Computed values

| Crystal | Symmetry | Case | Theory | Remark | Result | lab value |
|---|---|---|---|---|---|---|
| Rb₂Ba₂Ca₃H₁₂ | R3̄, No. 148 | - | r²SCAN | - | volume per atom 17.4 Å3/atom | - |
| Ca₅La₂Ti₈O₂₄ | Pm, No. 6 | - | PBE0 | - | E_form -3.33 eV per atom | - |
| ScTaC2 | R-3m | (10-14) surface | the study of adsorption in HSE06+D4 (starting from r²SCAN's structures) | - | adsorption energy of hydrogen from HSE06 with the D4 dispersion correction -0.90 eV | - |
| PuMo₆S₈ | R3̄, No. 148 | - | r²SCAN | - | E_form -1.05 eV per atom | - |
| lutetium pyrogermanate | P2₁, No. 4 | - | r²SCAN | - | E_form -2.74 eV per atom | - |
| HgScIO6 | P-31c | - | r²SCAN+rVV10 | - | volume per atom 13.0 Å3/atom | - |
| ZnBeSe₂ | Pmn2₁, No. 31 | (110)-oriented surface | r²SCAN | - | surface formation energy 0.38 J m-2 | - |
| ordered Zr₂Ge₀.₅Si₀.₅ | P4/mcc, No. 124 | - | r²SCAN | - | E_form -0.82 eV per atom | - |
| ordered Mg₀.₂₅Zn₀.₇₅Se | P4̄3m, No. 215 | - | r²SCAN+rVV10 | - | mass density 4.77 g/cm3; formation energy with respect to competing phases 20 meV atom⁻¹; E_coh 3.18 eV per atom | - |
| CeThTi₆O₁₆ | Cm, No. 8 | - | r²SCAN | - | high-frequency dielectric constant 5.80; wavenumber of the lowest optical phonon at the Γ point 51 cm-1; maximum phonon frequency ω_max at Γ (with NAC) 904 cm-1 | - |
| B31 rhodium germanide | - | (011)-oriented surface | r²SCAN | on (011), nearest to Ge and Rh | activation barrier E_a for dissociative adsorption of H₂O(g) calculated with the r2SCAN functional 0.26 eV; dissociation barrier of adsorbed H₂O (r2SCAN) 0.63 eV; energy of the H₂O dissociation transition state with the r2SCAN functional 0.26 eV; r2SCAN energy of H₂O fragments coadsorbed on neighboring sites -0.72 eV | - |
| NiGa2 | Immm | (011) surface, no spin | r²SCAN | - | surface formation energy 1.30 J m-2 | - |
| SnV₂O₇ | Pa3̄, No. 205 | - | r²SCAN+U+rVV10 | - | magnetization M 0.00 μB per atom | - |
| NaCaSbO₄ | P4₁22, No. 91 | - | r²SCAN | no self-trapped carrier was found | energy gain on self-trapping of an excess electron 0.00 eV | - |
| Cs₂BaCaH₆ | Fm3̄m, No. 225 | - | HSE06 | - | computed direct band gap 3.65 eV; computed SOC-corrected band gap 3.64 eV | - |
| ordered Ge₀.₅Si₂.₅N₄ | Pm, No. 6 | - | r²SCAN | - | mass density 3.60 g/cm3; formation energy with respect to competing phases 12 meV atom⁻¹; E_coh 5.75 eV per atom | - |
| Ti5Ru2O2 | I4/mmm | - | r²SCAN | - | volume per atom 12.5 Å3/atom | - |
| Na₈As₂S | C2/m, No. 12 | - | r²SCAN+rVV10 | - | compression modulus 24 GPa | - |
| TaWSi₄ | P4/mmm, No. 123 | - | r²SCAN | - | compression modulus 213 GPa | - |
| caesium zirconate | Cmcm, No. 63 | - | r²SCAN+rVV10 | - | compression modulus 33 GPa | - |
| CdBe₃Se₄ | Pna2₁, No. 33 | - | r²SCAN+rVV10 | - | shear modulus of elasticity 39 GPa; Young's modulus (Y) 100 GPa | - |
| Li4Co5Ge3O16 | P2 | - | r²SCAN+U | - | largest site-resolved magnetic moment 1.04 μB; J_s 0.00 T; energy advantage of parallel spin alignment over the best alternative arrangement -2 meV per magnetic atom | - |
| claudetite I (arsenic(III) oxide) | - | - | r²SCAN+D4 | - | volume per atom 15.5 Å3/atom | volume 15.74 Å³/atom (diffraction) |
| ZrTa₂C | Cmmm, No. 65 | - | r²SCAN | - | volume per atom 16.3 Å3/atom | - |